We ran HSE06 hybrid DFT on a neutral argon interstitial in trigonal SnTlAgF₆ (P312, No. 149) (27-atom supercell) and found that its calculated largest energy gap near the Fermi level is 4.676 eV and its calculated HOMO-LUMO gap is 4.676 eV.
When a neutral phosphorus monovacancy (site 1 of 4) in monoclinic Ga₄BNP₄ (Cm, No. 8) (30-atom supercell) is calculated with HISS, the calculated largest energy gap near the Fermi level is 1.120 eV, the calculated HOMO-LUMO gap is 1.120 eV, the total magnetic moment per cell is 1 μ_B and the largest local magnetic moment (spin contribution) is 0.191 μ_B.
When monoclinic PtTiS₃Se (Cm, No. 8) is calculated with r2SCAN+D3(BJ), the calculated largest energy gap near the Fermi level is 0.526 eV and the calculated HOMO-LUMO gap is 0.526 eV.
We ran HISS on monoclinic ordered Hg₀.₃₇₅Zn₀.₆₂₅Te (Cm, No. 8) and found that its calculated largest energy gap near the Fermi level is 1.439 eV and its calculated HOMO-LUMO gap is 1.439 eV.
When an aluminum-on-gallium substitution in triclinic GaCrSe₃ (P1̄, No. 2) (substituted fraction x = 1/6) is calculated with HSE06 hybrid DFT, the calculated largest energy gap near the Fermi level is 1.451 eV, the calculated HOMO-LUMO gap is 1.451 eV, the total magnetic moment per cell is 18 μ_B and the largest local magnetic moment (spin contribution) is 3.150 μ_B.
When MgO2 (Pa-3) is calculated with MN12-SX, the calculated largest energy gap near the Fermi level is 6.819 eV and the calculated HOMO-LUMO gap is 6.819 eV. As measured, MgO2 (Pa-3) has an optical gap of 4.41 eV (nanostructure, UV-Vis absorption).
When orthorhombic ordered Na₂AgP₀.₅Sb₀.₅ (Amm2, No. 38) is calculated with HSE06 hybrid DFT, the calculated largest energy gap near the Fermi level is 1.146 eV and the calculated HOMO-LUMO gap is 1.146 eV.
We ran HSE06 hybrid DFT on a sulfur-on-tellurium substitution in half-Heusler FeTiTe (substituted fraction x = 1/16) and found that its calculated largest energy gap near the Fermi level is 1.980 eV and its calculated HOMO-LUMO gap is 1.980 eV.
When a cobalt-on-nickel substitution (site 3 of 3) in rhombohedral Ni₃PtO₆ (R3, No. 146) (substituted fraction x = 1/12) is calculated with r2SCAN+rVV10, the calculated largest energy gap near the Fermi level is 0.433 eV and the calculated HOMO-LUMO gap is 0.433 eV.
When a ruthenium-on-niobium substitution in ferroelectric lithium niobate (substituted fraction x = 1/8) is calculated with HSE06 hybrid DFT, the calculated largest energy gap near the Fermi level is 2.704 eV, the calculated HOMO-LUMO gap is 2.704 eV, the total magnetic moment per cell is 3 μ_B and the largest local magnetic moment (spin contribution) is 2.063 μ_B. In the lab, undoped LiNbO3 (R3c) shows an optical gap of 3.91 eV (UV absorption edge at an absorption coefficient of 20 cm-1).
We ran DFT-LDA on Mg2CdZnSe4 (P3m1) and found that its calculated largest energy gap near the Fermi level is 0.999 eV and its calculated HOMO-LUMO gap is 0.999 eV.
When a sodium-on-strontium substitution in monoclinic VSr₂PO₇ (Cm, No. 8) (substituted fraction x = 1/6) is calculated with HSE06 hybrid DFT (remark: doubtful: the cell isn't fully relaxed), the calculated largest energy gap near the Fermi level is 3.741 eV, the calculated HOMO-LUMO gap is 1.294 eV, the total magnetic moment per cell is 1 μ_B and the largest local magnetic moment (spin contribution) is 0.500 μ_B.
When monoclinic PtSnTiS₆ (Cm, No. 8) is calculated with HSE06 hybrid DFT, the calculated largest energy gap near the Fermi level is 1.719 eV and the calculated HOMO-LUMO gap is 1.719 eV.
When a neutral As-on-In antisite (site 4 of 7) in In7P4As3 (Cm) (42-atom cell) is calculated with HSE06 hybrid DFT, the calculated largest energy gap near the Fermi level is 0.606 eV and the calculated HOMO-LUMO gap is 0.606 eV.
When clinopyroxene magnesium metagermanate (C2/c, No. 15) is calculated with PBEsol+D3(BJ), the calculated largest energy gap near the Fermi level is 2.780 eV and the calculated HOMO-LUMO gap is 2.780 eV. In experiments on MgGeO3 (Pbca), the optical gap is 5.68 eV (polycrystal, 295 K, diffuse reflectance).
When a neutral N interstitial in Li2HfF6 (P-31m) (27-atom cell) is calculated with DD-PBE0, the calculated largest energy gap near the Fermi level is 7.539 eV and the calculated HOMO-LUMO gap is 7.539 eV.
We ran DFT (PBEsol) on a cobalt-on-nickel substitution in alpha-NiK₃O₂ (substituted fraction x = 1/4) (remark: doubtful) and found that its calculated largest energy gap near the Fermi level is 0.692 eV.
We ran PBEsol0 on Ga4NP2As (Pm) (remark: doubtful) and found that its calculated largest energy gap near the Fermi level is 0.203 eV and its calculated HOMO-LUMO gap is 0.203 eV.
We ran r2SCAN meta-GGA on Ag substituting for Mg in MgCd2HgS4 (I-42m) (1 in 4) and found that its calculated largest energy gap near the Fermi level is 1.178 eV and its calculated HOMO-LUMO gap is 0.000 eV.
We ran DFT (PBEsol) on monoclinic ordered Mg₀.₂₅Zn₀.₇₅Se₀.₅Te₀.₅ (Cm, No. 8) and found that its calculated largest energy gap near the Fermi level is 0.442 eV and its calculated HOMO-LUMO gap is 0.442 eV.
We ran HISS on elpasolite ErNaRb₂F₆ (remark: doubtful) and found that its calculated largest energy gap near the Fermi level is 8.100 eV.
When monoclinic Pb₇S₂Se₂Te₃ (C2/m, No. 12) is calculated with SCAN+rVV10, the calculated largest energy gap near the Fermi level is 0.650 eV and the calculated HOMO-LUMO gap is 0.650 eV.
When rhombohedral silver sulfide iodide (Ag₃SI) (R3, No. 146) is calculated with r2SCAN+rVV10, the calculated largest energy gap near the Fermi level is 0.957 eV and the calculated HOMO-LUMO gap is 0.957 eV. In experiments on Ag3SI (β, Pm-3m), the optical gap is 1.11 eV (298 K, annealed, photoacoustic spectroscopy).
We ran r2SCAN meta-GGA on an antimony-on-calcium substitution in rhombohedral SnCa₃Sr₃S₈ (R3̄m, No. 166) (substituted fraction x = 1/6) and found that its calculated largest energy gap near the Fermi level is 0.915 eV and its calculated HOMO-LUMO gap is 0.000 eV.